Computed values

crystal; symmetry; case; lab value; functional; result
TiNi6Ga; No. 123; shear strain of +1.8% between the [100] and [001] directions; -; DFT-LDA; density of states within about 0.2 eV of the Fermi energy 0.792 states/eV per atom
CoPtGeSi; No. 26; shear strain of +5.4% between the [001] and [100] directions; -; DFT-LDA; "density of states within about 0.2 eV of the Fermi energy 0.241 states/eV per atom; strain energy per atom 14.28 meV/atom; shear stress 6.294 GPa"
B20 manganese monosilicide; No. 198; -; ordered moment = 0.4 μB (cubic B20, for Mn, 0 K); WC; "density of states within about 0.2 eV of the Fermi energy 0.659 states/eV per atom; spin polarization near EF -49.92 %; maximum atom-resolved spin moment 1.038 μB"
ZrTiSi; P4/nmm; -; -; r²SCAN+rVV10; density of states within about 0.2 eV of the Fermi energy 0.740 states/eV per atom